AgCo(11-20) slab (space group P-6m2), 8.0 Å slab
functional: GGA-PBEsol
work function: 4.29 eV

CuO(101) slab (space group P42/mmc), 10.3 Å slab
functional: PBE+U
calculated band gap: 0.00 eV

In2TeSe (space group R3m), two-dimensional structure, 2-layer slab
functional: r2SCAN+D3(BJ)
calculated smallest direct gap: 1.252 eV

Pd4GeSi (space group P-6), neutral Ge-on-Si antisite (site 2 of 2), 36-atom cell, from the pure elements
functional: PET-OMAD-S (machine-learned potential)
formation energy: 0.73 eV

tetrataenite (FeNi), (110) surface plane, 5.3 Å slab
functional: GGA-PBEsol
magnetic moment: 1.75 μB/atom

K4Cs (space group C2/m)
functional: WC
density of states at the Fermi level: 0.766 states/eV per atom

Cu2CaSi2(100) slab (space group I4/mmm), 8.1 Å slab
functional: r²SCAN
density of states within about 0.2 eV of the Fermi level: 0.394 states/eV per atom

Ir5Ru(010) slab (space group C2/m), 12.1 Å slab
functional: DFT-LDA
density of states within about 0.2 eV of the Fermi level: 1.146 states/eV per atom

PbSb2O6-type CaSb2O6 (space group P-31m), point defect As_Sb, 1 out of 16
functional: GGA-PBE
calculated widest gap near the Fermi level: 2.705 eV
calculated gap between filled and empty levels: 2.705 eV
measured: undoped CaSb2O6 (layered structure, P-31m): band gap = 3.6 eV

wurtzite ZnTe
functional: PBE0@PBE
calculated smallest direct gap: 2.665 eV
measured: ZnTe (P63mc): band gap = 2.3 eV (nanostructure, micro-photoluminescence of single nanowires at room temperature)

Cs2InAlBr4Cl2 (space group I4/mmm)
functional: GGA-PBE
hole mass (harmonic mean over directions): 0.879 m_e
highest zone-centre vibration of the computed cell: 346.6 cm⁻¹

WAu3 (space group Fm-3m)
functional: PET-OMat-S (machine-learned potential)
volume: 17.3 Å³/atom

Hf2TeSe3 (space group P-3m1)
functional: GGA-PBE
calculated band gap: 0.00 eV

WTi3 (space group Fm-3m)
functional: MACE-MPA-0 (machine-learned potential)
volume: 16.3 Å³/atom

In2PAs (space group P213), point defect Te_P, Te doping level: 25%
functional: GGA-PBE
lattice constant a: 7.564 Å
mean distance from the doped site to its 4 nearest neighbours: 2.978 Å
change in volume per atom: 5.959 %

rock-salt TiN(001) slab (space group Fm-3m), 6.3 Å slab
functional: vdW-DF-C09
work function: 2.95 eV
measured: TiN (Fm-3m): work function = 4.7 eV